{"compound": "Ta3CaO8", "space_group": "Cm", "method": "r²SCAN", "density of states within about 0.4 eV of the Fermi energy [states/eV per atom]": 0.242}
{"compound": "Ni12Hf2Si7", "space_group": "P-3", "system": "Ge-on-Si substitution (6-fold site), substituted fraction x = 1/14", "method": "HSE", "density of states within about 0.4 eV of the Fermi energy [states/eV per atom]": 0.349}
{"compound": "SnAl5Sr5", "space_group": "P-6m2", "system": "neutral B interstitial, supercell size: 44 atoms", "method": "r2SCAN+SOC", "density of states within about 0.4 eV of the Fermi energy [states/eV per atom]": 0.326}
{"compound": "Ni2Pt3Co4Fe3", "space_group": "Pm", "system": "Al-on-Ni substitution (13-fold site), substituted fraction x = 1/6", "method": "GGA-PBEsol", "density of states within about 0.4 eV of the Fermi energy [states/eV per atom]": 1.019, "spin polarisation of the electronic states near the Fermi level [%]": -40.55, "net spin magnetisation per cell [μB]": 50.03, "largest on-site spin moment [μB]": 2.780}
{"compound": "shandite-type Tl2Pd3S2", "system": "neutral S-site vacancy, supercell size: 28 atoms", "method": "r²SCAN", "density of states within about 0.4 eV of the Fermi energy [states/eV per atom]": 0.542}
{"compound": "SnAuCo2", "space_group": "Pmmm", "system": "+1% (100) epitaxial strain, {110} in tetragonal indexing", "method": "r²SCAN", "density of states within about 0.4 eV of the Fermi energy [states/eV per atom]": 0.871, "spin polarisation of the electronic states near the Fermi level [%]": -51.73, "largest on-site spin moment [μB]": 1.450}
{"compound": "Pb2RhSc3Y3", "space_group": "P-62m", "method": "DFT-LDA", "remark": "doubtful: the average over energy may be far from the value at the Fermi level itself, and can even change the other way", "density of states within about 0.4 eV of the Fermi energy [states/eV per atom]": 1.183}
{"compound": "Fe2Zr", "space_group": "I41/amd", "system": "at a (001) biaxial strain of -1.5%", "method": "DFT-LDA", "density of states within about 0.4 eV of the Fermi energy [states/eV per atom]": 0.903, "spin polarisation of the electronic states near the Fermi level [%]": -16.47, "largest on-site spin moment [μB]": 1.828, "experiment": "unstrained Fe2Zr (Fd-3m): ordered moment 2.11 μB (single crystal, for Fe, 4.2 K, polarized and unpolarized neutron diffraction)"}
{"compound": "In8Mg4Ba", "space_group": "C2/m", "method": "DFT-LDA", "density of states within about 0.4 eV of the Fermi energy [states/eV per atom]": 0.403}
{"compound": "Cu8YMg3", "space_group": "Cm", "system": "neutral Cu-site vacancy (site 2 of 4), supercell size: 36 atoms", "method": "r²SCAN", "density of states within about 0.4 eV of the Fermi energy [states/eV per atom]": 0.450}
{"compound": "Zr6Hf2AsP7", "space_group": "P4/mmm", "system": "well-separated dopants", "method": "SCAN+rVV10", "density of states within about 0.4 eV of the Fermi energy [states/eV per atom]": 0.428}
{"compound": "Fe6B2Si", "space_group": "Immm", "system": "Os-on-Fe substitution (10-fold site), substituted fraction x = 1/24", "method": "GGA-PBEsol", "remark": "doubtful: the cells may be in different spin or electronic states, so their differences needn't come from the stated change", "density of states within about 0.4 eV of the Fermi energy [states/eV per atom]": 0.985, "spin polarisation of the electronic states near the Fermi level [%]": -10.62, "net spin magnetisation per cell [μB]": 28.73, "largest on-site spin moment [μB]": 1.827}